Simulation summary

Cd5S4Se (R3m, rhombohedral), at 6 GPa; PBEsol; unit cell dimension a 4.046 Å; lattice parameter c 49.59 Å; theoretical density 5.452 g cm⁻³; average distance from each atom to its closest neighbor 2.468 Å; average Cd-site bond length (4 nearest neighbors) 2.479 Å
iridium(III) selenide (Pbcn, orthorhombic), -1.5% biaxial strain in the (001) plane; PBEsol; calculated Eg (direct) 0.240 eV
Ti-Ta-Al compound TiTaAl4 (Amm2, orthorhombic), +2% biaxial strain in the (010) plane, other dimensions held; PET-OMAD-S (machine-learned potential); energy relative to the unstrained structure 10.83 meV/atom; avg. in-plane stress (+ = tension) 5.141 GPa
strontium hafnate (P4/mbm, tetragonal), -4.5% biaxial strain in the (110) plane, other dimensions held; PBEsol; average distance from each atom to its closest neighbor 2.101 Å; minimum first-shell distance around O 1.977 Å; maximum first-shell O–neighbour separation r_max 2.069 Å
B2 RuTi (Pm-3m); PBE (remark: without LO-TO splitting); highest optical phonon frequency at Γ 220 cm-1
δ-tantalum mononitride (Fm-3m, cubic); LAK; average volume per atom 10.9 Å3/atom [lab value: TaN (P6/mmm): volume 11.31 Å³/atom (diffraction)]
Ta3NiSi4 (tantalum nickel silicide) (Pm, monoclinic), -1.5% biaxial strain in the (001) plane; RPBE; average volume per atom 15.0 Å3/atom
Ba2BiTaO6 (barium bismuth tantalum oxide) (Pmm2, orthorhombic), +3% biaxial strain in the (001) plane; PBE; unit cell dimension a 4.201 Å; unit cell dimension b 8.282 Å; lattice parameter c 5.285 Å; theoretical density 6.868 g cm⁻³; average distance from each atom to its closest neighbor 2.141 Å; minimum first-shell distance around Bi 2.174 Å
Ti4Ni4GeSi3 (Pm, monoclinic); PBEsol; average volume per atom 13.0 Å3/atom
GaAlPSb (P3m1, trigonal); MACE-MPA-0 (machine-learned potential); ΔHf -0.28 eV atom⁻¹
Gd2TiN3 (gadolinium titanium nitride) (Immm, orthorhombic), +1% biaxial strain in the (100) plane; PBEsol; maximum first-shell Ti–neighbour separation r_max 2.382 Å; relative change in the (100) interplanar spacing -0.582 %
Ba2TiSnO6 (barium titanium tin oxide) (Pmm2, orthorhombic), +1.2% biaxial strain in the (100) plane; PBE; maximum first-shell Ba–neighbour separation r_max 3.028 Å; relative change in the (100) interplanar spacing -0.759 %
Mn-Fe compound MnFe2 (P-3m1, trigonal); r2SCAN (remark: without LO-TO splitting); highest optical phonon frequency at Γ 296 cm-1
tungsten, +1.5% biaxial strain in the (110) plane, other dimensions held; PBE; average distance from each atom to its closest neighbor 2.770 Å; minimum first-shell distance around W 2.770 Å; maximum first-shell W–neighbour separation r_max 2.798 Å
α-quartz SiO2 (P3221), -2.4% biaxial strain in the (0001) plane; PBEsol; average volume per atom 12.3 Å3/atom [lab value: unstrained SiO2 (P3221): volume 12.56 Å³/atom (298 K, diffraction)]
cobalt disulfide (Pa-3, cubic); r2SCAN; theoretical density 4.848 g cm⁻³; average distance from each atom to its closest neighbor 2.166 Å; unit cell dimension a 5.524 Å; average Co-site bond length (6 nearest neighbors) 2.321 Å [lab value: density 4.8213 g/cm³ (cattierite, X-ray density), a = 5.535 Å (pyrite, powder XRD)]
HfTi3O8 (hafnium titanium oxide) (C2/m, monoclinic), +1.2% biaxial strain in the (001) plane; PBEsol; average volume per atom 10.9 Å3/atom
Eu-Au-Sn compound EuAuSn2 (Cmcm, orthorhombic); PBE+U; ΔHf -0.55 eV atom⁻¹
Ta-Ga compound Ta3Ga2 (P4/mbm, tetragonal); PET-MAD-S 1.6 (machine-learned potential); ΔHf -0.35 eV atom⁻¹
MoAl2 (I41/amd); PET-OMAD-S (machine-learned potential); stiffness matrix element C11 142.6 GPa; stiffness matrix element C12 182.7 GPa; stiffness matrix element C13 112.9 GPa; stiffness matrix element C33 214.3 GPa; stiffness matrix element C44 98.36 GPa
MoO2Br2, sheet, +1% biaxial strain in its plane; HSE06@PBE; calculated band gap Eg 2.85 eV
manganese silicon nitride (Pna21, orthorhombic), +1.2% biaxial strain in the (001) plane; PBEsol; highest spin magnetic moment among all atomic sites 3.532 μ_B; energy relative to the unstrained structure 2.624 meV/atom; avg. in-plane stress (+ = tension) 3.425 GPa
Ni-Pd compound NiPd (P-6m2, hexagonal); PBE+D2; average volume per atom 12.8 Å3/atom
ZnSn3O4 (zinc tin oxide) (P4mm, tetragonal), at 1.5 GPa; rVV10; hole effective mass mh* harmonically averaged over directions 0.987 m_0